gamma-MnO2 (#12) / DFT-HSE06 (remark: not the ground state) / lattice constant a 13.50 Å / lattice constant b 2.851 Å / lattice constant c 4.497 Å / density 5.009 g/cm³ / mean distance to the nearest neighbour 1.873 Å / β of the conventional cell 92.86 °; vs lab value: MnO2 (tetragonal, P42/mnm): density 5.08 g/cm³ (298 K)
chalcopyrite CuBS2 / DFT-r2SCAN / lattice constant a 4.987 Å / lattice constant c 9.043 Å; vs lab value: a = 5.044, c = 8.947 Å (powder X-ray diffraction)
Al3Sc2Ge2 (#12) / DFT-r2SCAN / lattice constant a 9.748 Å / lattice constant b 3.938 Å / lattice constant c 6.490 Å / density 4.258 g/cm³ / mean distance to the nearest neighbour 2.617 Å / β of the conventional cell 98.22 °
ordered Mg0.25Cd0.75Se0.5Te0.5 (#156), neutral Te interstitial, 48 atoms per supercell / CAM-B3LYP / theoretical widest gap near the Fermi level 3.611 eV / theoretical gap between filled and empty levels 3.611 eV
ordered TaSe1.75S0.25 (#6) / vdW-DF-cx / theoretical band gap 0.00 eV
ordered PdIn0.5Ga0.5(11-20) surface (#194), film thickness 8.3 Å / DFT-PBEsol / theoretical band gap 0.00 eV
Th2Ge, (101) slab, ≈12-Å-thick layer / SG4 / work function 2.93 eV
SrTeO4(010) surface (#13), film thickness 18.1 Å / HISS / ionization energy 7.32 eV
FeGeOSe (#29) / rVV10 (remark: not the ground state) / volume 18.5 Å³/atom
RbO2 (C2/c) / DFT-r2SCAN / shortest distance between two atoms 1.331 Å
AuCsTe (#51), neutral Cs-on-Au antisite defect, pure-element reservoirs, 24-atom supercell / vdW-DF-cx (remark: doubtful: it includes the strain energy of another functional's geometry) / formation energy -1.22 eV
Ca3Cu6As3SbP2 (P31m) / DFT-r2SCAN / density of states within about 0.4 eV of the Fermi level 0.598 states/eV per atom / energy of mixing from CaCu2AsSb and CaCu2AsP in the P3m1 structure 4.812 meV/atom
ScAgCuAl (F-43m), neutral Ag-on-Al antisite, 32-atom cell / MS-B86bl / density of states within about 0.4 eV of the Fermi level 0.428 states/eV per atom
VCu7Ru (Imm2) / DFT-PBEsol / volume 11.9 Å³/atom
ordered GeS0.5Se0.5 (#26) / DFT (LDA) (remark: doubtful: it includes the strain energy of another functional's geometry) / formation energy -0.28 eV/atom
AlLiO2 (#141), Cd dopant on an Al site, 1 of 10 replaced / DFT-HSE06 / lattice constant a 3.928 Å / lattice constant c 8.428 Å / mean distance from the doped site to its 6 nearest neighbours 2.143 Å / change in volume per atom 4.856 %